DFT results

1. NbO4V (space group I-4m2), under biaxial strain of +1% in the (001) plane: PBEsol magnetic moment 0.30 μB per atom
2. ZrTiO4 (space group P-4m2), at 5 GPa: LDA volume 9.8 Å³ per atom
3. B18BaGd2 (space group P4/mmm): PBE+U magnetic moment 0.00 μB per atom
4. wurtzite GaAs (space group P63mc), +1.2% biaxial strain in the (0001) plane: LDA energy relative to the unstrained cell 3.478 meV/atom, mean in-plane stress, positive in tension 2.023 GPa
5. NaHF2 (sodium hydrogen fluoride) (space group R-3m), uniaxial strain ∥ [0001]: -3.6%: PBE+D3(BJ) (remark: doubtful; without LO-TO splitting) highest zone-center phonon 1695 cm⁻¹; vs lab value: unstrained NaHF2 (R-3m): highest zone-centre phonon = 1500 cm⁻¹ (A2u, HF2 asymmetric stretch, broad band, vibrational and neutron spectroscopy)
6. K2SnCl6 (space group Fm-3m): GW (G0W0 from PBE) calculated smallest direct gap 4.678 eV
7. CSZn3 (space group R32): rev-vdW-DF2 density 4.987 g/cm³, mean distance to the nearest neighbour 2.125 Å, lattice constant a 5.962 Å, lattice constant c 15.59 Å, mean distance from the S site to its 3 nearest neighbours 2.316 Å
8. MnNbO6Sr2 (space group I4/mmm): r2SCAN largest spin moment on one atom 3.670 μB
9. AlBNP (space group P-6m2), (0001) in-plane biaxial strain of -2.4%, no out-of-plane cell relaxation: PBE+D3(BJ) (remark: doubtful) mean electronic relative permittivity 11.71
10. MoS2Se2Ta (space group P3m1): PBE+D3(BJ) volume 19.3 Å³ per atom
11. zinc-blende gallium(III) nitride: LDA density 6.266 g/cm³, mean distance to the nearest neighbour 1.932 Å, lattice constant a 4.461 Å, mean distance from the N site to its 4 nearest neighbours 1.932 Å; vs lab value: density = 6.095 g/cm³ (zincblende), a = 4.52 Å (3C, 298 K)
12. CdSnTe2 (space group R-3m): MACE-MPA-0 (machine-learned potential) (remark: without LO-TO splitting) highest zone-center phonon 116 cm⁻¹
13. Cs2NaLaCl6 (cesium sodium lanthanum chloride) (space group P4/mmm), at 6 GPa: r2SCAN change in volume -16.54 %
14. InNaS2 (space group I-42d): PET-MAD-S 1.6 (machine-learned potential) (remark: without LO-TO splitting) highest zone-center phonon 335 cm⁻¹; vs lab value: InNaS2 (rhombohedral layered, R-3m): highest zone-centre phonon = 293 cm⁻¹ (film, 300 K, Raman)
15. NiAs-type molybdenum mononitride, under biaxial strain of +1.6% in the (11-20) plane: MS2 density of states within about 0.2 eV of the Fermi level 0.476 states/eV per atom, mean Fermi velocity 6.899 10⁵ m/s
16. CdCoCr4O8 (space group F-43m): HSE06 (remark: not the ground state) magnetic moment 1.07 μB per atom
17. CdO2Pb (space group P4mm), at 3 GPa: GLLB-SC hole mass (harmonic mean over directions) 0.533 m_e
18. zinc-blende Sn0.5Ge0.5: rSCAN volume 28.9 Å³ per atom
19. AsCa3Sb (space group Pmm2), under biaxial strain of -1% in the (001) plane: PBE (remark: doubtful) mean electronic relative permittivity 6.707, long-wavelength refractive index (mean over directions) 2.590
20. CdGeTe4Tl2 (space group I-42m): PBEsol (remark: without LO-TO splitting) highest zone-center phonon 213 cm⁻¹
21. AsGa4PSb2 (space group P1): PBE longest distance from Ga to its first shell of neighbours 2.699 Å
22. As2In4PSb (space group Pm): PBE lattice constant a 6.233 Å, lattice constant b 4.412 Å, lattice constant c 8.846 Å, density 5.200 g/cm³, mean distance to the nearest neighbour 2.662 Å, β of the conventional cell 90.03 °
23. HfNbO4 (space group R-3m): r2SCAN formation energy -3.10 eV per atom
24. ZrSiO4 (zirconium orthosilicate) (space group Pmc21): RPBE calculated band gap 3.03 eV; vs lab value: ZrSiO4 (body-centred tetragonal, I41/amd): band gap = 6.5 eV (approximate)
25. AlTaO4 (space group Pc): PBEsol energy relative to the Pnc2 structure -7.660 meV/atom
26. In3Al2As2Sb3 (space group R3m): PBE+D3 volume 30.8 Å³ per atom
27. GeO6Si2 (space group C2), (001) in-plane biaxial strain of +2%, no out-of-plane cell relaxation: rigid-ion Morse (force field) energy relative to the unstrained cell 2.474 meV/atom, mean in-plane stress, positive in tension 1.378 GPa
28. LiGaO2 (space group P4/mmm), +1.6% uniaxial strain along [001]: LDA mean transverse strain -0.347 %
29. Ba2CuO2Cl (space group R-3m), +2% biaxial strain in the (0001) plane, other dimensions held: PBEsol static dielectric constant 9.7
30. MnCuF4 (space group Cmmm): PBEsol density 4.552 g/cm³, mean distance to the nearest neighbour 1.978 Å, lattice constant a 6.631 Å, lattice constant b 6.682 Å, lattice constant c 3.202 Å, mean distance from the Cu site to its 6 nearest neighbours 2.081 Å
31. BiLi6N (space group P-6m2): LDA density of states within about 0.2 eV of the Fermi level 0.049 states/eV per atom
32. O3P4S3 (space group C2): PBE+D3(BJ) shear modulus (Hill average) 11.87 GPa, Young's modulus (Hill average) 29.97 GPa, Poisson's ratio (Hill average) 0.263